DFT results

Ag3 Te4 Zr1 (space group P-43m, no. 215) by Boltzmann equation in r2SCAN => share of the lattice thermal conductivity that is tunnelling between modes at 300 K by the Boltzmann equation in r2SCAN 5.59 %, mean width of the phonons, as a share of their frequency, in r2SCAN at 300 K 4.0 %
chalcopyrite AgGaS2 (space group I-42d) by Boltzmann equation in r2SCAN+rVV10 => share of the lattice thermal conductivity that is tunnelling between modes at 300 K by the Boltzmann equation in r2SCAN 14.00 %, ratio of the best direction's lattice thermal conductivity to the worst's at 300 K by the Boltzmann equation in r2SCAN 1.14, lattice thermal conductivity in its worst direction at 300 K by the Boltzmann equation in r2SCAN 0.85 W/(m K), mean width of the phonons, as a share of their frequency, at 300 K by the Boltzmann equation in r2SCAN 3.50 %, mean lattice thermal conductivity in r2SCAN with dispersion forces at 300 K 0.90 W/(m K); vs experiment: thermal conductivity = 1.4 W/(m K) (chalcopyrite)
As3 Bi1 Si2 Zn2 (space group C2, no. 5) by Boltzmann equation in r2SCAN => share of the lattice thermal conductivity that is tunnelling between modes at 300 K by the Boltzmann equation in r2SCAN 0.60 %, ratio of the best direction's lattice thermal conductivity to the worst's at 300 K by the Boltzmann equation in r2SCAN 1.21, lattice thermal conductivity in its worst direction at 300 K by the Boltzmann equation in r2SCAN 9.44 W/(m K), mean width of the phonons, as a share of their frequency, at 300 K by the Boltzmann equation in r2SCAN 0.68 %, mean lattice thermal conductivity at 300 K by the Boltzmann equation in r2SCAN 10.16 W/(m K)
Bi1 La1 Se3 (space group Cmcm, no. 63) by Boltzmann equation in r2SCAN+rVV10 => share of the lattice thermal conductivity that is tunnelling between modes at 300 K by the Boltzmann equation in r2SCAN 17.64 %, ratio of the best direction's lattice thermal conductivity to the worst's at 300 K by the Boltzmann equation in r2SCAN 1.69, lattice thermal conductivity in its worst direction at 300 K by the Boltzmann equation in r2SCAN 0.93 W/(m K), mean width of the phonons, as a share of their frequency, at 300 K by the Boltzmann equation in r2SCAN 4.35 %, mean lattice thermal conductivity at 300 K by the Boltzmann equation in r2SCAN 1.15 W/(m K)
Ga3 In1 O6 (space group Cm, no. 8) by Boltzmann equation in r2SCAN => share of the lattice thermal conductivity that is tunnelling between modes at 300 K by the Boltzmann equation in r2SCAN 2.00 %, ratio of the best direction's lattice thermal conductivity to the worst's at 300 K by the Boltzmann equation in r2SCAN 1.81, lattice thermal conductivity in its worst direction at 300 K by the Boltzmann equation in r2SCAN 8.32 W/(m K), mean width of the phonons, as a share of their frequency, at 300 K by the Boltzmann equation in r2SCAN 1.60 %, mean lattice thermal conductivity at 300 K by the Boltzmann equation in r2SCAN 11.29 W/(m K), mean lattice thermal conductivity in r2SCAN at 300 K in grains of 20 nm 4.17 W/(m K)
Al2SiO4F2 (space group Pnma) by Boltzmann equation in r2SCAN => share of the lattice thermal conductivity that is tunnelling between modes at 300 K by the Boltzmann equation in r2SCAN 3.21 %, ratio of the best direction's lattice thermal conductivity to the worst's at 300 K by the Boltzmann equation in r2SCAN 1.16, lattice thermal conductivity in its worst direction at 300 K by the Boltzmann equation in r2SCAN 22.86 W/(m K), mean width of the phonons, as a share of their frequency, at 300 K by the Boltzmann equation in r2SCAN 0.63 %, mean lattice thermal conductivity in r2SCAN at 300 K 24.94 W/(m K); vs experiment: thermal conductivity = 23.4 W/(m K) (topaz, 273 K, natural mineral)
Be2 Mg1 Te3 (space group Cc, no. 9) by Boltzmann equation in r2SCAN+rVV10 => share of the lattice thermal conductivity that is tunnelling between modes at 300 K by the Boltzmann equation in r2SCAN 0.72 %, ratio of the best direction's lattice thermal conductivity to the worst's at 300 K by the Boltzmann equation in r2SCAN 1.09, lattice thermal conductivity in its worst direction at 300 K by the Boltzmann equation in r2SCAN 14.66 W/(m K), mean width of the phonons, as a share of their frequency, at 300 K by the Boltzmann equation in r2SCAN 0.53 %, mean lattice thermal conductivity in r2SCAN with dispersion forces at 300 K 15.5 W/(m K)
La2 S2 Se1 (space group P-3m1, no. 164) by Boltzmann equation in r2SCAN+rVV10 => share of the lattice thermal conductivity that is tunnelling between modes at 300 K by the Boltzmann equation in r2SCAN 2.00 %, ratio of the best direction's lattice thermal conductivity to the worst's at 300 K by the Boltzmann equation in r2SCAN 1.16, lattice thermal conductivity in its worst direction at 300 K by the Boltzmann equation in r2SCAN 3.21 W/(m K), mean width of the phonons, as a share of their frequency, at 300 K by the Boltzmann equation in r2SCAN 1.90 %, mean lattice thermal conductivity in r2SCAN with dispersion forces at 300 K 3.39 W/(m K)
kesterite Cu2ZnSnS4 by Boltzmann equation in r2SCAN => share of the lattice thermal conductivity that is tunnelling between modes at 300 K by the Boltzmann equation in r2SCAN 1.45 %, ratio of the best direction's lattice thermal conductivity to the worst's at 300 K by the Boltzmann equation in r2SCAN 1.03, lattice thermal conductivity in its worst direction at 300 K by the Boltzmann equation in r2SCAN 9.29 W/(m K), mean width of the phonons, as a share of their frequency, at 300 K by the Boltzmann equation in r2SCAN 2.09 %, mean lattice thermal conductivity in r2SCAN at 300 K 9.38 W/(m K); vs experiment: thermal conductivity = 5.1 W/(m K) (single crystal, 295 K, 3-omega method)
Bi2 S2 Te1 (space group R-3m, no. 166) by Boltzmann equation in r2SCAN+rVV10 => share of the lattice thermal conductivity that is tunnelling between modes at 300 K by the Boltzmann equation in r2SCAN 8.46 %, ratio of the best direction's lattice thermal conductivity to the worst's at 300 K by the Boltzmann equation in r2SCAN 3.26, lattice thermal conductivity in its worst direction at 300 K by the Boltzmann equation in r2SCAN 0.73 W/(m K), mean width of the phonons, as a share of their frequency, at 300 K by the Boltzmann equation in r2SCAN 4.53 %, mean lattice thermal conductivity in r2SCAN with dispersion forces at 300 K 1.83 W/(m K)
HfAsSe (space group Immm) by Boltzmann equation in r2SCAN => share of the lattice thermal conductivity that is tunnelling between modes at 300 K by the Boltzmann equation in r2SCAN 0.84 %, mean width of the phonons, as a share of their frequency, at 300 K by the Boltzmann equation in r2SCAN 0.46 %
B2 C6 Ca1 (space group Fmm2, no. 42) by Boltzmann equation in r2SCAN+rVV10 => share of the lattice thermal conductivity that is tunnelling between modes at 300 K by the Boltzmann equation in r2SCAN 0.92 %, ratio of the best direction's lattice thermal conductivity to the worst's at 300 K by the Boltzmann equation in r2SCAN 7.22, lattice thermal conductivity in its worst direction at 300 K by the Boltzmann equation in r2SCAN 11.06 W/(m K), mean width of the phonons, as a share of their frequency, at 300 K by the Boltzmann equation in r2SCAN 0.97 %, mean lattice thermal conductivity in r2SCAN with dispersion forces at 300 K 53.3 W/(m K)